Computed values

orthorhombic In$_2$GaP$_3$ [C222$_1$]
functional: DFT (PBE)
density: 4.442 g/cm³
mean distance to the nearest neighbour: 2.459 Å
lattice constant a: 5.819 Å
lattice constant b: 17.38 Å
lattice constant c: 5.800 Å
mean distance from the P site to its 4 nearest neighbours: 2.516 Å

hexagonal WTi$_3$Te$_8$ [P-6m2]
functional: rVV10
density: 6.649 g/cm³
mean distance to the nearest neighbour: 2.806 Å
lattice constant a: 3.746 Å
lattice constant c: 27.71 Å
mean distance from the Ti site to its 6 nearest neighbours: 2.809 Å

rock-salt InAs [Fm-3m]
functional: DFT (PBEsol)
density: 6.969 g/cm³
mean distance to the nearest neighbour: 2.828 Å
lattice constant a: 5.655 Å
mean distance from the As site to its 6 nearest neighbours: 2.828 Å
experiment: InAs (zincblende, F-43m): density = 5.67 g/cm³ (300 K)

monoclinic ZrNiGe$_2$Si$_2$ [C2]
functional: DFT (PBEsol)
density: 6.309 g/cm³
mean distance to the nearest neighbour: 2.615 Å
lattice constant a: 4.926 Å
lattice constant b: 8.364 Å
lattice constant c: 5.079 Å
β of the conventional cell: 117.9 °

hexagonal CuGa$_2$SnN$_4$ [P-6m2]
functional: DFT (PBEsol)
density: 6.502 g/cm³
mean distance to the nearest neighbour: 1.981 Å
lattice constant a: 3.373 Å
lattice constant c: 9.791 Å
mean distance from the Sn site to its 5 nearest neighbours: 2.098 Å

rhombohedral ScIn$_3$O$_6$ [R3]
functional: DFT (PBEsol)
density: 6.506 g/cm³
mean distance to the nearest neighbour: 2.098 Å
lattice constant a: 5.448 Å
lattice constant c: 14.46 Å
mean distance from the Sc site to its 6 nearest neighbours: 2.124 Å

tetragonal Ni$_2$NCl [P-4m2]
functional: DFT (PBEsol)
density: 5.589 g/cm³
mean distance to the nearest neighbour: 1.960 Å
lattice constant a: 2.919 Å
lattice constant c: 5.817 Å
mean distance from the Cl site to its 4 nearest neighbours: 2.300 Å

trigonal CaGe$_2$ [P-3m1]
functional: DFT (PBE)
density: 4.347 g/cm³
mean distance to the nearest neighbour: 2.731 Å
lattice constant a: 4.069 Å
lattice constant c: 4.938 Å
shortest distance from Ca to another atom: 3.052 Å

rhombohedral ordered Mg$_{0.5}$Zn$_{0.5}$SnO$_3$ [R3]
functional: DFT (PBE)
density: 5.943 g/cm³
mean distance to the nearest neighbour: 2.060 Å
lattice constant a: 5.350 Å
lattice constant c: 14.30 Å
mean distance from the Sn site to its 6 nearest neighbours: 2.109 Å

trigonal CdHgZnS$_3$ [P3m1]
functional: DFT (PBE)
density: 5.396 g/cm³
mean distance to the nearest neighbour: 2.466 Å
lattice constant a: 4.088 Å
lattice constant c: 10.09 Å
mean distance from the S site to its 4 nearest neighbours: 2.513 Å

Al3Cu [I4/mmm]
functional: DFT (PBEsol)
density: 4.062 g/cm³
mean distance to the nearest neighbour: 2.750 Å
lattice constant a: 3.889 Å
lattice constant c: 7.812 Å
mean distance from the Cu site to its 12 nearest neighbours: 2.754 Å

Hg4SSeTe2 [P3m1]
functional: r2SCAN meta-GGA
density: 7.655 g/cm³
mean distance to the nearest neighbour: 2.704 Å
lattice constant a: 4.471 Å
lattice constant c: 29.29 Å
mean distance from the Hg site to its 4 nearest neighbours: 2.744 Å

WMoSe4 [P-3m1]
functional: rev-vdW-DF2
density: 8.018 g/cm³
mean distance to the nearest neighbour: 2.543 Å
lattice constant a: 3.303 Å
lattice constant c: 26.12 Å
mean distance from the Se site to its 3 nearest neighbours: 2.543 Å

monoclinic IrAgCu$_2$ [P2/m]
functional: DFT (PBE)
density: 12.51 g/cm³
mean distance to the nearest neighbour: 2.679 Å
lattice constant a: 4.647 Å
lattice constant b: 2.679 Å
lattice constant c: 4.889 Å
β of the conventional cell: 111.3 °

monoclinic Mg$_4$HfSnO$_8$ [C2/m]
functional: r2SCAN meta-GGA
density: 5.327 g/cm³
mean distance to the nearest neighbour: 2.021 Å
lattice constant a: 10.64 Å
lattice constant b: 6.058 Å
lattice constant c: 6.234 Å
β of the conventional cell: 125.9 °

FeRhNi2 [Pmm2]
functional: DFT (PBE)
density: 9.460 g/cm³
mean distance to the nearest neighbour: 2.531 Å
lattice constant a: 3.611 Å
lattice constant b: 3.671 Å
lattice constant c: 7.312 Å
mean distance from the Rh site to its 12 nearest neighbours: 2.604 Å

rhombohedral Hg$_7$S$_2$Se$_5$ [R3m]
functional: DFT (PBE)
density: 7.435 g/cm³
mean distance to the nearest neighbour: 2.669 Å
lattice constant a: 4.380 Å
lattice constant c: 75.14 Å
mean distance from the Hg site to its 4 nearest neighbours: 2.683 Å

tetragonal B$_2$SbAs [P-4m2]
functional: DFT (PBEsol)
density: 5.764 g/cm³
mean distance to the nearest neighbour: 2.141 Å
lattice constant a: 3.537 Å
lattice constant c: 5.027 Å
mean distance from the As site to its 4 nearest neighbours: 2.110 Å

hexagonal CaSiN$_2$ [P-6m2]
functional: rev-vdW-DF2
density: 2.109 g/cm³
mean distance to the nearest neighbour: 2.027 Å
lattice constant a: 3.512 Å
lattice constant c: 7.092 Å
mean distance from the Ca site to its 3 nearest neighbours: 2.027 Å

In4C2Ge [R3m]
functional: rev-vdW-DF2
density: 6.351 g/cm³
mean distance to the nearest neighbour: 2.435 Å
lattice constant a: 3.575 Å
lattice constant c: 39.39 Å
mean distance from the In site to its first shell of neighbours: 2.369 Å

orthorhombic Sc$_3$RuC$_4$ [Immm]
functional: DFT (PBE)
density: 5.090 g/cm³
mean distance to the nearest neighbour: 1.884 Å
lattice constant a: 3.323 Å
lattice constant b: 4.498 Å
lattice constant c: 12.40 Å
mean distance from the Ru site to its 4 nearest neighbours: 2.214 Å
experiment: a = 3.311, b = 4.489, c = 12.385 Å (293 K, X-ray diffraction, on the paper's own axes)

tetragonal YIn$_2$AlN$_4$ [I-4m2]
functional: DFT (PBE)
density: 6.644 g/cm³
mean distance to the nearest neighbour: 2.178 Å
lattice constant a: 4.683 Å
lattice constant c: 9.153 Å
mean distance from the In site to its 6 nearest neighbours: 2.366 Å

Sn2TiSe3Te3 [P3m1]
functional: PBE+D3(BJ)
density: 6.396 g/cm³
mean distance to the nearest neighbour: 2.753 Å
lattice constant a: 3.829 Å
lattice constant c: 18.50 Å
mean distance from the Ti site to its 6 nearest neighbours: 2.695 Å

tetragonal ordered Ba$_{0.5}$Sr$_{0.5}$TiO$_3$ [P4/mmm]
functional: DFT-LDA
density: 5.853 g/cm³
mean distance to the nearest neighbour: 2.097 Å
lattice constant a: 3.896 Å
lattice constant c: 7.787 Å
mean distance from the Ti site to its 6 nearest neighbours: 1.948 Å